Calculated properties

compound & symmetry & functional & V/N [Å^3/atom] & experiment \\
\hline
W2InRbO8 & P-3m1 & DFT-r2SCAN & 19 & volume 18.70 Å³/atom (diffraction) \\
Ag2Pt & P-3m1 & DFT-r2SCAN & 16 & - \\
LiBS2 & I-42d & DFT-r2SCAN & 15 & - \\
ZnBeGe2As4 & I-42m & r2SCAN+rVV10 & 21 & - \\
AlMgDy & P-62m & DFT-r2SCAN & 24 & - \\
K3P & P63/mmc & HSE06+D3 & 32 & - \\
Ca12Be17O29 & F-43m & DFT-r2SCAN & 12 & volume 11.89 Å³/atom (diffraction) \\
In5As3Se3 & Cm & r2SCAN+rVV10 & 29 & - \\
Cd3BeS4 & Pmn21 & DFT-r2SCAN & 22 & - \\
ZnRu2Ta & Fm-3m & DFT-r2SCAN & 14 & - \\
Li5Ba3Ag2 & P4/mbm & DFT-r2SCAN & 31 & - \\
Heusler GaCu2Sc & - & DFT-r2SCAN & 14 & volume 14.59 Å³/atom (diffraction) \\
Mn2TaSe6 & C2/m & DFT-r2SCAN & 22 & - \\
Rh3CuAl2 & P-3m1 & DFT-r2SCAN & 13 & - \\
InScTe3 & R3m & DFT-r2SCAN & 34 & - \\
HfZrMo4 & F-43m & DFT-r2SCAN & 18 & - \\
HfSc2O5 & Cmcm & DFT-r2SCAN & 13 & - \\
SbAsTeSe2 & R3m & r2SCAN+rVV10 & 27 & - \\
V2NbC & C2/m & DFT-r2SCAN & 13 & - \\
In2MgCu2S5 & C2221 & r2SCAN+rVV10 & 21 & - \\
As4O5Cl2 & P21/c & r2SCAN+rVV10 & 19 & - \\
1T-TiTe2 & P-3m1 & optB86b-vdW & 26 & volume 26.76 Å³/atom (diffraction) \\
CuBa2O3 & Immm & r2SCAN+rVV10 & 17 & - \\
IrScSi2 & Pnma & DFT-r2SCAN & 17 & - \\